Simulation summary

Y₂Al₃In₃N₈ (No. 166) was studied in DFT (PBEsol), where its cell volume per atom equals 11.4 Å³/atom.

Within DFT (PBEsol), a sheet of InTe is found to have an electron affinity (EA) of 3.81 eV.

A sheet of Hf₂Zr₂S₅Se₃ (No. 8) (1-layer-thick film) was studied in PET-OMAD-S+D3(BJ) (machine-learned potential), where its E_form equals -1.40 eV/atom.

the Sc₂VN₃ (101̄0) surface (No. 164) (d_slab = 10.7 Å) was studied in r²SCAN+D3(BJ), where its mean density of states in a window of roughly ±0.2 eV centred on E_F equals 0.379 states/eV per atom.

Within r2SCAN meta-GGA, MgZnRh₄O₈ (No. 216) is found to have a hole conductivity effective mass (directional harmonic mean) of 2.244 m_e.

Within PBE0@PBE, a sheet of 1T-HfS₂ (No. 164) (number of layers: 2) is found to have a computed energy band gap of 2.82 eV. Experimentally, bulk HfS2 (P-3m1) has a band gap of 1.96 eV (indirect).

rh-In₂O₃ was studied in revPBE, where its computed smallest valence-to-conduction band gap at the same k-point equals 1.371 eV. As measured, In2O3 (cubic, Ia-3) has a band gap of 2.8 eV.

the LiH (110) surface (No. 225) (d_slab = 18.3 Å) was studied in DFT (PBEsol) (remark: doubtful), where its minimum interatomic distance equals 1.897 Å.

Within rVV10, Br substituting for Te in PbSnSe2Te (R3m) (1 in 7) is found to have a substitution energy of -1.55 eV.

Within PET-OMat-S (machine-learned potential), CoNiSi₄ (No. 12) is found to have a cell volume per atom of 13.0 Å³/atom.

The (0001) surface of quartz (SiO₂) (No. 152) (d_slab = 11.0 Å) was studied in DFT (PBE), where its computed smallest valence-to-conduction band gap at the same k-point equals 3.681 eV. As measured, bulk SiO2 (P42/mnm) has an optical gap of 8.75 eV (single crystal, 290 K, optical absorption threshold).

Within DFT (PBE), a neutral vacancy on the silicon sublattice (VSi) in GeSi₂O₆ (No. 5) (cell size N_atoms = 36) is found to have a mean radial displacement of the defect's first coordination shell (positive outward) of -0.047 Å and a largest displacement of a host atom of 0.500 Å.

The (10-10) surface of ZrTa2C3 (P-3m1) (8.3 Å film) was studied in WC, where its mean density of states in a window of roughly ±0.2 eV centred on E_F equals 0.337 states/eV per atom.

A neutral vacancy on the arsenic sublattice (VAs) (site 2 of 6) in In₂Al₅PAs₆ (No. 1) (cell size N_atoms = 28) was studied in DFT (PBE) (remark: doubtful), where its net spin magnetization integrated over the cell equals 0.334 μ_B and its largest on-site spin moment equals 0.024 μ_B.

Ta₉FeCoS₆ (No. 174) was studied in revPBE (remark: doubtful), where its mean density of states in a window of roughly ±0.4 eV centred on E_F equals 0.527 states/eV per atom.

Within r2SCAN meta-GGA, the (100) surface of PtNiSi2 (Pmn21) (7.0 Å film) is found to have a mean density of states in a window of roughly ±0.2 eV centred on E_F of 0.401 states/eV per atom.